We ran MACE-MPA-0 (machine-learned potential) on GdScO3 (gadolinium scandate) in No. 11 (remark: without LO-TO splitting) and found that its highest zone-center phonon frequency is 587 cm-1. Measurements on GdScO3 (Pnma) find a highest zone-centre phonon of 669 cm⁻¹ (single crystal, polarized Raman scattering at room temperature).
When intermetallic Cr2Mn3Al in No. 123 is calculated with PBEsol (remark: without LO-TO splitting), the highest zone-center phonon frequency is 377 cm-1.
When V4ZnGeC2 in No. 187 is calculated with PET-OMAD-S (machine-learned potential) (remark: without LO-TO splitting), the highest zone-center phonon frequency is 718 cm-1.
When intermetallic RuIrCu in No. 129 is calculated with MACE-MPA-0 (machine-learned potential) (remark: without LO-TO splitting), the highest zone-center phonon frequency is 212 cm-1.
When scandium ruthenium germanide (Sc6RuGe2) in No. 189 is calculated with PET-MAD-S 1.6 (machine-learned potential) (remark: without LO-TO splitting), the highest zone-center phonon frequency is 273 cm-1.
When Sr2HfPbO6 in P21/c is calculated with PBEsol (remark: without LO-TO splitting), the highest zone-center phonon frequency is 704 cm-1.
We ran MACE-MPA-0 (machine-learned potential) on intermetallic PtNi6Zn2 in No. 12 (remark: without LO-TO splitting) and found that its highest zone-center phonon frequency is 232 cm-1.
When Sc2NiAl in P4/mmm is calculated with SevenNet-0 (machine-learned potential) (remark: without LO-TO splitting), the highest zone-center phonon frequency is 213 cm-1.